Calculated properties

FeTeSe (Pmn21) / PBE / atomic volume: 19.0 Å^3/atom
TaNb2CN2 (010) (Immm, orthorhombic), 4.4 Å thin film / r2SCAN+rVV10 / computed band-gap energy: 0.00 eV
Sn2Ge7Si3 (P3m1, trigonal) / GFN1-xTB (tight binding) / bulk modulus B: 68 GPa
Cu3TaSeS3 (R3m, rhombohedral) / PET-OMat-S (machine-learned potential) / bulk modulus B: 37 GPa
HfMoN2 (P-6m2, hexagonal), neutral V_N defect, 36 atoms per supercell, pure elements as reference / SevenNet-l3i5 (machine-learned potential) / E_f: 2.27 eV
Ni6In2BiSb (P2, monoclinic) / PBEsol / unit-cell edge length a: 4.159 Å / cell parameter along the b axis: 7.303 Å / cell length c: 5.128 Å
FeB-type YNi (Pnma) / PBE / unit-cell edge length a: 7.155 Å / cell parameter along the b axis: 4.124 Å / cell length c: 5.492 Å / density: 6.050 g cm⁻³ / average distance from each atom to its closest neighbor: 2.702 Å / shortest interatomic distance d_min: 2.520 Å [measured: a = 7.12 Å (single crystal, single-crystal rotation and Weissenberg X-ray photographs, on the paper's own axes)]
chalcopyrite GaP0.5As0.5 (110), 5.9 Å thin film / PBE+D3 (remark: doubtful: it includes the strain energy of another functional's geometry) / γ_surf: 0.89 J m⁻²